Simulation summary

1. Ba5Hf5Ge2S19 (P21): r²SCAN+rVV10 decomposition energy ΔEd (compound minus competing phases) 28 meV atom⁻¹
2. RbBiO2 (Ima2): r2SCAN theoretical density 5.80 g/cm3, decomposition energy ΔEd (compound minus competing phases) 86 meV atom⁻¹, energy of cohesion 3.56 eV/atom
3. lead bromide iodide (Pnma): r2SCAN high-frequency dielectric constant 6.44
4. Cu2ZnTiTe4 (Pmn21): r2SCAN static k value 15.9
5. CoCuAl (P4mm): r2SCAN maximum local magnetic moment 1.60 Bohr magnetons, saturation magnetic polarisation Js 0.34 T, abs((N_↑ − N_↓)/(N_↑ + N_↓)) at EF 24 %, lowest energy among non-FM spin configurations, referenced to FM 14 meV per magnetic atom
6. Ba3N2H4 (R-3m): r²SCAN+rVV10 conduction-band density of states effective mass 2.52 m₀, electron effective mass in the lightest direction 0.80 m₀, largest principal value of the conduction-band effective mass tensor 1.13 m₀, energy of the next band above the CBM at the same k-point, relative to the CBM 1.92 eV, hole density-of-states effective mass 6.79 m₀, hole effective mass in the lightest direction 1.57 m₀
7. GeOF2 (Cc): rev-vdW-DF2 enthalpy of formation -2.07 eV/atom
8. Ba3La9AsSe15 (R3): r²SCAN, of the electrons alone, at long wavelengths Δn 0.006, optical index n 2.841
9. NaNiCu3As2 (R3m): r²SCAN, from the Fermi surface directionally averaged Drude plasma energy 4.00 eV
10. NaBaP (P-62m): r2SCAN atomic volume 28.5 Å³ per atom; vs experiment: volume 28.37 Å³/atom (diffraction)
11. HoMgAu (P-62m): r2SCAN atomic volume 22.1 Å³ per atom
12. Ag3TeS3I (R3m): r²SCAN+rVV10 net magnetization 0.00 Bohr magnetons per atom
13. MgPt7 (Fm-3m): r2SCAN electrical resistivity due to phonon scattering at 300 K in the direction of highest conductivity, calculated with r²SCAN 11.42 μΩ·cm
14. calcium bromide (P-31m): r²SCAN+rVV10 theoretical band-gap energy 5.00 eV
15. TiGeO4 (P2/c): PBEsol, harmonic lowest Γ-point optical phonon frequency (PBEsol, negative if imaginary) 162 cm^-1, highest Γ-point phonon frequency without LO-TO splitting (PBEsol) 781 cm^-1, PBEsol-calculated frequency of the lowest-lying cell-doubling phonon (negative for an unstable mode) 98 cm^-1, PBEsol minimum phonon frequency ω_min (negative if imaginary, otherwise set to 0) 0 cm^-1, maximum lattice vibrational frequency at the PBEsol level 805 cm^-1, average phonon frequency (PBEsol) 406 cm^-1
16. Hg2As3Br (C2/c): r²SCAN+rVV10 enthalpy of formation -0.21 eV/atom
17. KZnAs (P63/mmc): r2SCAN theoretical density 3.79 g/cm3, decomposition energy ΔEd (compound minus competing phases) -103 meV atom⁻¹, energy of cohesion 2.34 eV/atom
18. YRh2 (Fd-3m): r2SCAN atomic volume 17.6 Å³ per atom; vs experiment: volume 17.29 Å³/atom (diffraction)
19. ZrCuGe (I4/mmm): r2SCAN net magnetization 0.00 Bohr magnetons per atom
20. Li2LaSbSe4 (C2): r2SCAN atomic volume 25.5 Å³ per atom
21. LiNiGa2 (Fm-3m): r2SCAN theoretical band-gap energy 0.00 eV
22. SrGeN2 (I-42d), wavelength: 1064: at 1064 nm, r²SCAN carried to HSE06's gap by Miller's rule d_eff (1064 nm, best phase-matching direction) 8.19 pm/V, nonlinear optical figure of merit d²/n³ for phase matching at 1064 nm 5.733 pm²/V², powder SHG coefficient at 1064 nm 8.36 pm/V, d_max at 1064 nm for E(2ω) ∥ E(ω) 11.42 pm/V
23. Pb2DyTaO6 (Pnma): r2SCAN enthalpy of formation -2.61 eV/atom
24. NbNiTl (F-43m): r2SCAN net magnetization 0.00 Bohr magnetons per atom